crystal, symmetry, system, method, remark, result, expt.
NpSn3, P4/mmm, -, PBEsol, -, volume 23.8 Å3/atom, NpSn3 (Pm-3m): volume = 24.77 Å³/atom (diffraction)
CrSi, P21/c, -3% uniaxial strain along [100], MACE-MPA-0 (machine-learned potential), -, volume 12.1 Å3/atom, unstrained CrSi (P213): volume = 12.33 Å³/atom (diffraction)
C16H8S3, P2_12_12_1, -, LDA, -, me* 4.02 mₑ, -
ordered Hf0.5Ti1.5CN, Pmmm, +0.5% isotropic strain within the (001) plane, r²SCAN, -, longest C bond length in the first coordination shell 2.236 Å; strain perpendicular to the (001) plane -0.272 %, -
Ca2LaAsO6, P2_1/c, constrained to the Ca2LaSbO6 lattice, HSE06, -, theoretical energy gap 4.56 eV, -
Ba3MgFe2O9, P-3m1, -, r²SCAN, -, net spin moment 0.00 Bohr magnetons per atom, -
Cu3P, Pm-3m, -, PBEsol, -, volume 20.1 Å3/atom, Cu3P (P63cm): volume = 12.48 Å³/atom (diffraction)
TiAl3-type VPt3, -, -, rev-vdW-DF2, -, volume 14.7 Å3/atom, volume = 14.36 Å³/atom (diffraction)
InScGe2O7, C2/m, -, PBEsol, -, lattice constant a 10.63 Å; lattice parameter b 8.757 Å; unit-cell parameter c 6.621 Å; mass density 4.965 g cm⁻³; avg. NN distance rNN 1.818 Å; lattice angle β of the conventional cell 115.1 deg, -
Cd5S3SeTe, R3m, -, SOGGA11, -, density of electronic states g(E) within roughly 0.2 eV on either side of the Fermi level 0.104 states/eV per atom, -
Mg4CuPdGe2, P-6m2, -, PET-OMat-S (machine-learned potential), -, Voigt–Reuss–Hill shear modulus 30.69 GPa; Young's modulus (Voigt–Reuss–Hill average) 79.48 GPa; C11 122.6 GPa; C12 71.38 GPa; C13 29.26 GPa; C33 94.64 GPa, -
Pb3BiO6, R-3, -, BLYP, -, volume 17.7 Å3/atom, -
Zn2PbSe4, I-42m, -, PBEsol, -, volume 25.2 Å3/atom, -
B2 cobalt monosilicide, -, spin-paired calculation, HSE06, -, density of electronic states g(E) within roughly 0.4 eV on either side of the Fermi level 0.672 states/eV per atom, -
CoGaAl2, Cmcm, -, PBEsol, -, lowest optical-branch frequency at the BZ center (negative for an imaginary mode) 94.61 cm^-1, -
NiAs-type aluminium arsenide, P6_3/mmc, +1% isotropic strain within the (0001) plane, AM05, -, volume 18.2 Å3/atom, unstrained AlAs (F-43m): volume = 22.67 Å³/atom (diffraction)
BeHg3Se2Te2, Cmm2, -, PBEsol, doubtful: the gap is so narrow that the bands may be crossed or inverted, theoretical min. direct gap 0.178 eV, -
Ir4Hg3Si, I4/mmm, -, PBEsol, -, volume 15.8 Å3/atom, -
ordered GeSSe0.5Te0.5, Pm, +1% isotropic strain within the (100) plane, r2SCAN+D3(BJ), -, volume 23.2 Å3/atom, -
FeCSi, C2/m, -, PBEsol, not the ground state, volume 9.4 Å3/atom, -
RuCuCo, Pmm2, -, LDA (VWN), -, density of electronic states g(E) within roughly 0.2 eV on either side of the Fermi level 1.270 states/eV per atom; spin polarisation in the vicinity of the Fermi level -41.22 %; largest local magnetic moment (spin contribution) 1.539 μB, -
As2Sb2Te3, R-3m, -, rVV10, doubtful, density of electronic states g(E) within roughly 0.2 eV on either side of the Fermi level 0.112 states/eV per atom, -
Sc2SbS, R-3m, -, r²SCAN, -, Debye temperature ΘD from the average sound velocity 397.7 K, -
C24H20Si, P-42_1c, -0.5% isotropic strain within the (110) plane, r2SCAN50, -, theoretical min. direct gap 7.645 eV, -